Task: estimate the r2SCAN+rVV10 result for NaFeSe2 [C2/c, no. 15].
Answer: E_form -0.76 eV/atom

Task: estimate the DFT (r2SCAN) result for Li3Mn4O7 [R3].
Answer: site magnetic moment (max.) 4.08 μ_B, saturation magnetization 0.64 T and ferromagnetic stabilization energy relative to the lowest competing magnetic order -7 meV per magnetic atom

Q: What does DFT (r2SCAN) give for LuNi2IrB2 [Cmmm, no. 65]?
A: The magnetic moment is 0.00 μ_B/atom.

Task: estimate the DFT (r2SCAN) result for ScCuSn [P63mc, no. 186] (without spin polarization).
Answer: E_form -0.59 eV/atom

Task: estimate the hybrid DFT (HSE06) result for BiGa3S6 [R3, no. 146].
Answer: computed lowest direct bandgap 2.46 eV

Task: estimate the DFT (r2SCAN) result for cubic Na3Sb.
Answer: magnetic moment 0.00 μ_B/atom

Q: What does DFT (r2SCAN) give for Li5PSe [P4/mmm, no. 123]?
A: The E_form is -1.01 eV/atom.

Task: estimate the r2SCAN+U result for RbKCoO3 [P21/m, no. 11].
Answer: site magnetic moment (max.) 2.85 μ_B, saturation magnetization 0.00 T and ferromagnetic stabilization energy relative to the lowest competing magnetic order -320 meV per magnetic atom

Task: estimate the DFT (r2SCAN) result for SrCuSi2O6 [I4/m].
Answer: magnetic moment 0.00 μ_B/atom

Task: estimate the DFT (r2SCAN) result for DyPtGe2 [Immm, no. 71].
Answer: crystal density 10.86 g/cm3, signed distance to the hull of all other phases (positive above) -9 meV/atom and total density of states (TDOS) at E_F 0.26 per eV per atom

Experimentally, Mo2N (I41/amd) has a volume of 11.76 Å³/atom (diffraction).
Task: estimate the DFT (r2SCAN) result for Mo2N [I41/amd, no. 141].
Answer: V/N 11.9 Å³/atom

Task: estimate the r2SCAN+U result for NiFe2O4 [Imma, no. 74].
Answer: V/N 10.5 Å³/atom